RuRh (space group P2/m) by TPSS → D(E) averaged from about 0.2 eV below to about 0.2 eV above EF 1.114 states/eV per atom
FeNi (space group R-3m) by LDA (VWN) → D(E) averaged from about 0.2 eV below to about 0.2 eV above EF 0.961 states/eV per atom, average vF 3.331 10⁵ m/s, spin polarization near the Fermi level -52.95 %, maximum spin magnetic moment on a single atom 2.483 μB [experimental value: FeNi (alloy, Fm-3m): ordered moment 2.6 μB (for Fe, neutron diffuse scattering)]
HfMoN2 (hafnium molybdenum nitride) (space group P-6m2), +0.75% shear deformation between [11-20] and [0001] by PBEsol → average nearest-neighbor distance 2.183 Å, minimum first-shell distance around Hf 2.283 Å, longest Hf bond length in the first coordination shell 2.300 Å
Zr2HfTaGe4 (zirconium hafnium tantalum germanide) (space group Pmmm), biaxial ε∥ = -0.5%, (010) plane by PBE → a-axis length 3.876 Å, unit cell dimension b 4.994 Å, lattice parameter c 7.643 Å, crystal density 9.343 g/cc, average nearest-neighbor distance 2.713 Å, minimum first-shell distance around Zr 2.715 Å
InN (indium nitride) (space group P63/mmc) by PBE0 → computed energy gap 1.10 eV [experimental value: InN (phase not stated): band gap 0.7 eV (typical value)]
Ni2Ta2O7 (space group Ima2) by PBE+U → net magnetization 0.00 μB per atom
LaNaO6RuTa (space group F-43m) by CHGNet 0.3.0 (machine-learned potential) → atomic volume 12.7 A^3/atom
WS3 (tungsten sulfide) (space group Pm-3m) by r2SCAN (remark: without LO-TO splitting) → highest-frequency Γ mode without LO–TO splitting 356 cm-1
GeN2Zn (space group P3m1) by PBE → atomic volume 12.1 A^3/atom [experimental value: GeN2Zn (Pna21): volume 11.40 Å³/atom (diffraction)]
ZnTlGaO4 (zinc thallium gallium oxide) (space group R3m) by PBE → heat of formation -1.27 eV atom⁻¹
Y2HfTiO7 (yttrium hafnium titanium oxide) (space group Cm) by HSEsol → computed energy gap 5.89 eV
GeHfO4 (space group Cmmm), uniaxially strained by -0.75% along [010] by PBE → strain energy per atom 1.040 meV/atom, uniaxial stress (+ tensile, − compressive) -3.539 GPa
BrCl2Na3 (space group P-6m2) by SevenNet-0 (machine-learned potential) → incompressibility 21 GPa
chalcopyrite AgAlSe2 (space group I-42d) by PBE → atomic volume 25.5 A^3/atom [experimental value: volume 23.83 Å³/atom (diffraction)]
HfNbO4 (space group P-4m2), -4.5% uniaxial strain along [100], other dimensions held by WC → D(E) averaged from about 0.2 eV below to about 0.2 eV above EF 0.685 states/eV per atom
CrTe2 (chromium telluride) (space group Pa-3), ISPIN = 1 by PBEsol → a-axis length 6.366 Å, crystal density 7.910 g/cc, average nearest-neighbor distance 2.620 Å